Computed values

We ran DD-r²SCANH on Lu8O8H7F [R3m] (at 20 GPa) and found that its theoretical band gap Eg is 5.1 eV.
When Cd₂PbSSe₂ [Cm, monoclinic] is calculated with DFT (LDA), the V/N is 29 Å³/atom.
When TaTiSTe₃ [P3m1, trigonal] (on the lattice of ZrTaSTe3) is calculated with HSE06+D3(BJ), the DOS within ~0.2 eV of EF is 0.497 states/eV per atom.
When C6H5FN2 [P-1] (at 6 GPa) is calculated with r²SCAN+D4 (remark: doubtful), the average electron effective mass is 3.46 m0.
When MgCu₂I₄ (magnesium copper iodide) [I-42m, tetragonal] is calculated with DFT-r2SCAN, the Debye temperature from elastic constants is 154.6 K.
When the Ir-Ni compound Ir₃Ni [P4/mmm, tetragonal] (on the lattice of Pt3Ni) is calculated with DFT-r2SCAN, the theoretical band gap Eg is 0.0 eV.
We ran rVV10 on C₅H₅Cl₃GaN [P2₁/c, monoclinic] and found that its mean first-shell distance ⟨R⟩ for the Cl site is 2.197 Å.
We ran PET-OMat-S (machine-learned potential) on the Re-Ni-Sn compound ReNiSn [F-43m, cubic] (on the lattice of MnNiSn) and found that its modulus of rigidity (Hill average) is 43.18 GPa, its polycrystalline Young's modulus (Hill) is 118.7 GPa, its stiffness matrix element C11 is 218.8 GPa, its stiffness matrix element C12 is 125.9 GPa, its stiffness matrix element C44 is 41.15 GPa and its Poisson's ratio from the Hill-averaged bulk and shear moduli is 0.374.
When the Ag-Cu compound Ag₉Cu [P4/m, tetragonal] is calculated with LDA (VWN), the DOS within ~0.2 eV of EF is 0.270 states/eV per atom.
We ran vdW-DF-C09 on LiLaTi₂O₆ (lithium lanthanum titanium oxide) [R3, rhombohedral] and found that its average electron effective mass is 1.21 m0.
We ran rev-vdW-DF2 on SeO2 [P42/mbc] (-2.4% uniaxial strain along [100]) and found that its V/N is 15 Å³/atom. Experiment gives unstrained SeO2 (P42/mbc) a volume of 14.58 Å³/atom (139 K, diffraction).
When InTi₄GeN₂ [P-6m2, hexagonal] is calculated with r²SCAN+rVV10, the DOS within ~0.2 eV of EF is 0.528 states/eV per atom.
When Zn₃Mg₃Se₅Te [P3m1, trigonal] is calculated with DFT (LDA), the hole eff. mass (directional harmonic avg.) is 0.305 m0.
We ran PET-OMAD-S (machine-learned potential) on GaIn₄P₃As₂ [Imm2, orthorhombic] and found that its formation energy from the elements is -0.2 eV per atom.
We ran DFT-r2SCAN on Lu₃CuO₆ (lutetium copper oxide) [P-1, triclinic] (-1.5% uniaxial strain along [010]) and found that its first-shell Cu bond distance (max.) is 1.865 Å and its average transverse strain is 0.445 %.
We ran rMGGAC on B2 SrTe and found that its onset of the high-absorption region (α ≥ 10/μm) is 2.562 eV, its reflectance at 589 nm is 22.70 %, its RI at 589 nm is 2.820, its extinction coefficient at 589 nm is 0.006, its RI at 193 nm is 1.620 and its extinction coefficient at 193 nm is 1.937. Measurements on SrTe (Fm-3m) find a refractive index of 2.408 (at 589 nm).
We ran DFT-r2SCAN on the Ta-Nb-Pd compound Ta₂Nb₃Pd [Cmmm, orthorhombic] and found that its DOS within ~0.2 eV of EF is 0.889 states/eV per atom, its modulus of rigidity (Hill average) is 58.19 GPa, its polycrystalline Young's modulus (Hill) is 158.6 GPa, its Poisson's ratio from the Hill-averaged bulk and shear moduli is 0.363, its polycrystalline longitudinal elastic wave velocity vl is 4.777 km/s and its transverse elastic wave velocity in the polycrystal is 2.216 km/s.
When TlGeBiI₆ [P312, trigonal] is calculated with DFT-PBEsol, the stiffness matrix element C13 is 11.37 GPa, the stiffness matrix element C33 is 15.27 GPa, the stiffness matrix element C44 is 6.62 GPa, the Poisson's ratio from the Hill-averaged bulk and shear moduli is 0.349, the polycrystalline longitudinal elastic wave velocity vl is 1.989 km/s and the transverse elastic wave velocity in the polycrystal is 0.958 km/s.
When Ba₃Al₂Se₆ (barium aluminum selenide) [I4/mmm, tetragonal] is calculated with MACE-MPA-0 (machine-learned potential), the V/N is 30 Å³/atom.
When the Co-Pt compound Co₂Pt [P-3m1, trigonal] (+1% biaxial strain in the (0001) plane) is calculated with DFT-PBEsol, the V/N is 12 Å³/atom.
We ran MACE-MPA-0 (machine-learned potential) on the Hf-Ta-Ni compound Hf₃TaNi₄ [P4/mmm, tetragonal] and found that its lowest zone-center optical phonon frequency (negative if imaginary) is 39.99 cm-1.
When Mg5ZnSTe5 [P3m1] is calculated with DFT-PBEsol, the Debye temperature from elastic constants is 196.9 K.
When the Re-Fe-Al compound ReFe₂Al [F-43m, cubic] (on the lattice of MnFe2Al) is calculated with r²SCAN+SOC, the DOS within ~0.2 eV of EF is 0.912 states/eV per atom, the highest spin moment of any atom is 2.478 Bohr magnetons and the max. abs. orbital moment on a single atom is 0.105 Bohr magnetons.
When WSe₂ (tungsten selenide) [P-6m2, hexagonal] is calculated with DFT-r2SCAN, the average electron effective mass is 0.57 m0.
When the Ba-Ir-Au compound Ba₂IrAu [R3m, rhombohedral] is calculated with DFT-HSE06, the DOS within ~0.2 eV of EF is 0.510 states/eV per atom and the ⟨vF⟩ is 3.094 10⁵ m/s.
When NaLi₂InF₆ (sodium lithium indium fluoride) [R3, rhombohedral] is calculated with G0W0+BSE, the binding energy of the first direct exciton is 2.236 eV, the first bright exciton energy EX is 7.361 eV and the n_BSE(589 nm) is 1.417.
We ran DFT-r2SCAN on LaZn2GeC [Cmcm] (+1.6% biaxial strain in the (001) plane) and found that its reflectance at 589 nm is 44.87 %, its RI at 589 nm is 3.143, its extinction coefficient at 589 nm is 2.375, its RI at 193 nm is 1.228 and its extinction coefficient at 193 nm is 2.041.
When CsCoTiO₄ (cesium cobalt titanium oxide) [Cm, monoclinic] is calculated with DFT-r2SCAN, the magnetic moment is 0.0 μB/atom.
When the W-Co compound WCo₅ [P-62m, hexagonal] is calculated with DFT-r2SCAN (remark: doubtful: it includes the strain energy of another functional's geometry), the formation energy from the elements is 0.2 eV per atom.
When Os₂Y₂CGe₂ [C2/m, monoclinic] is calculated with DFT-PBEsol, the formation energy from the elements is -0.6 eV per atom.
We ran DFT (LDA) on B1 PuSb and found that its DOS within ~0.2 eV of EF is 4.504 states/eV per atom, its ⟨vF⟩ is 0.625 10⁵ m/s, its spin polarization ratio near the Fermi energy is 97.70 %, its highest spin moment of any atom is 4.949 Bohr magnetons and its relative total energy (Pm-3m phase taken as zero) is -9.44 meV per atom. Experimentally, it has an ordered moment of 0.63 μB (for Pu).
When C₁₀H₆I₆N₂O₂ [P-1, triclinic] is calculated with SevenNet-0+D3(BJ) (machine-learned potential) (remark: doubtful: it relaxed to a cell whose proportions differ from the given one's by over 8%), the V/N is 17 Å³/atom.